Calculated properties

Ga2SeS in P-6m2 | LDA (VWN) | calculated smallest direct gap: 0.860 eV
orthorhombic CsCrGeO4 in Pna21 | PBE+U | magnetic moment: 0.43 μB/atom
AuCu3-type ScGa3 | AM05 (remark: doubtful) | mean Fermi velocity: 6.128 10⁵ m/s
orthorhombic GeSiO4 in Cmmm, lattice fixed to that of ZrSiO4 | DFT (PBE) | mean distance to the nearest neighbour: 1.921 Å | mean distance from the Ge site to its 6 nearest neighbours: 2.015 Å
monoclinic LiEuB3S6 in Cc | PBE+U | formation energy: -1.17 eV/atom
cubic AlP, biaxially strained by +1.2% in the (110) plane | GFN1-xTB (tight binding) | energy relative to the unstrained cell: 2.659 meV/atom | mean in-plane stress, positive in tension: 1.623 GPa
body-centered cubic Mo | DFT (PBEsol) | volume: 15.3 Å³/atom [observed: volume = 15.57 Å³/atom (diffraction)]
monoclinic HfZr2CN2 in C2, C2-ordered, unlike-pair fraction 56% | DFT (PBE) | volume: 12.3 Å³/atom
cubic HfPd5 in F-43m | DFT (PBE) | formation energy: -0.40 eV/atom
orthorhombic TiTaNi2Al4 in Pmm2, shear strain of +1.5% between the [001] and [010] directions | EAM (force field) (remark: doubtful: it relaxed to a cell whose proportions differ from the given one's by over 8%) | energy relative to the unstrained cell: 0.089 meV/atom | shear stress: 0.116 GPa
trigonal InGaN2 in P3m1 | PET-OMat-S+D3(BJ) (machine-learned potential) | formation energy: -0.26 eV/atom
tetragonal SrCdO2 in P4/mmm, lattice fixed to that of SrFeO2 | r2SCAN+rVV10 | calculated band gap: 0.00 eV
cubic Rb2MoO4 in Fd-3m | DFT (PBE) | lowest optical phonon at the zone centre (negative if imaginary): 16.88 cm⁻¹
low quartz (SiO2), +3% [0001] uniaxial strain | rigid-ion Morse (force field) | volume: 13.0 Å³/atom [observed: unstrained SiO2 (P3221): volume = 12.56 Å³/atom (diffraction)]
hexagonal Pt6Ge2Si in P-62m | DFT (PBEsol) | density of states within about 0.2 eV of the Fermi level: 0.204 states/eV per atom
hexagonal HfNi6Ge3Si3 in P-6m2, biaxially strained by -2.25% in the (0001) plane | PET-MAD-S 1.6 (machine-learned potential) | energy relative to the unstrained cell: 12.90 meV/atom | mean in-plane stress, positive in tension: -7.729 GPa
trigonal LiMoP2O8 in P3 | WC (remark: doubtful: it includes the strain energy of another functional's geometry) | energy relative to the P21/c structure: 49.52 meV/atom
tetragonal GeSn3 in P-4m2 | GFN1-xTB (tight binding) | elastic constant C44: 24.69 GPa
BaPbSn2S4 in C2/m, +1.5% biaxial strain in the (010) plane | DFT (PBEsol) | longest distance from Pb to its first shell of neighbours: 2.983 Å | strain normal to the (010) plane: -1.027 %
hexagonal BaSr2Co3O6 in P6322 | PBE+U | volume: 17.8 Å³/atom
orthorhombic TiTaNb2Ru4 in Amm2, 6 GPa | r2SCAN meta-GGA | longest distance from Ta to its first shell of neighbours: 3.275 Å | change in volume: -2.276 %
WMoSe4 in P-3m1 | rev-vdW-DF2 | lattice constant a: 3.303 Å | lattice constant c: 26.11 Å | density: 8.020 g/cm³ | mean distance to the nearest neighbour: 2.543 Å | shortest distance from Mo to its first shell of neighbours: 2.539 Å | longest distance from Mo to its first shell of neighbours: 2.540 Å
tetragonal Nb5Ge3 | r2SCAN meta-GGA | volume: 16.8 Å³/atom
Pd4GeSi in P-6m2 | SevenNet-0 (machine-learned potential) | volume: 14.8 Å³/atom